First-principles data

GGA-PBE predicts that a 2D slab of SnPtS₄ (biaxial in-plane strain ε = -1%) has an energy relative to the unstrained cell of 2.511 meV/atom and a mean in-plane stress, positive in tension of -1.024 N/m.
WC gives Pb2CoZnS4 [P4/mmm] (at 3 GPa) a net moment of 0.20 μB per atom.
Experiment gives Co (close-packed cubic, Fm-3m) at ambient pressure a saturation moment per atom of 1.7 μB. GGA-PBE gives Co [Fm-3m] (at 5 GPa) a net moment of 1.62 μB per atom.
GGA-PBEsol gives ErNiBi [F4̄3m] (cell parameters taken from ScNiBi) (remark: doubtful) a density of states within about 0.2 eV of the Fermi level of 1.549 states/eV per atom and a spin polarisation near the Fermi level of -83.73 %.
GGA-PBE predicts that KRbCr₂O₃ [R3̄m] (at 3 GPa) has a lattice constant a of 5.921 Å, a lattice constant c of 14.67 Å, a density of 3.093 g/cm³, a mean distance to the nearest neighbour of 2.156 Å and a mean distance from the Cr site to its 3 nearest neighbours of 1.830 Å.
rev-vdW-DF2 predicts that GeBi₂Sb₂Te₇ [P3̄m1] (remark: doubtful: the gap is so narrow that the bands may be inverted) has a hole mass (harmonic mean over directions) of 0.055 m_e.
DFT-LDA predicts that BiSbSe₂Te [R3m] ((0001) biaxial strain, ε = -1.5%) has an energy relative to the unstrained cell of 3.539 meV/atom and a mean in-plane stress, positive in tension of -1.362 GPa.
SevenNet-0 (machine-learned potential) predicts that ScGaN₂ [P4/mmm] has an energy of formation of -1.03 eV per atom.
When unstrained La2Co3 (Cmce) is measured, the volume is 19.59 Å³/atom (diffraction). GGA-PBEsol predicts that La₂Co₃ [Cmce] ((001) biaxial strain, ε = -1%) has a volume of 18.1 Å³ per atom.
SevenNet-l3i5 (machine-learned potential) gives InGaAl₂As₂Sb₂ [C2] a shear modulus (Hill average) of 22.29 GPa, a Young's modulus (Hill average) of 58.58 GPa, a highest zone-centre vibration of the computed cell of 311.5 cm⁻¹ and an energy relative to the Fmm2 order of 0.806 meV/atom.
GGA-PBEsol gives Li₂CuCl₃ [P3̄m1] (remark: doubtful: the cell is unstable against strain in DFT) an elastic constant C11 of 68.09 GPa, an elastic constant C12 of 35.58 GPa, an elastic constant C13 of 30.25 GPa, an elastic constant C33 of 72.23 GPa and an elastic constant C44 of -0.69 GPa.
PET-OMat-S (machine-learned potential) predicts that SrGeP₂ [P3m1] has a lowest optical phonon at the zone centre (negative if imaginary) of 28.58 cm⁻¹.
HSE06@PBE predicts that a 2D slab of GeSb₂Te₄ (remark: doubtful) has an ionization potential of 4.77 eV.
PBE+D3(BJ) predicts that ReWS₂Se₂ [P6̄m2] has an energy of formation of -0.53 eV per atom.
PET-MAD-S 1.6 (machine-learned potential) gives InNbO₂S₂ [Cmmm] a volume of 16.5 Å³ per atom.
In the lab, Ag2Se (P212121) shows a hole mass of 0.54 m_e. PBE+D3 gives Ag₂Se [Pn3̄m] (remark: doubtful) a hole mass (harmonic mean over directions) of 0.767 m_e, an elastic constant C11 of 44.86 GPa, an elastic constant C12 of 45.12 GPa and an elastic constant C44 of -1.07 GPa.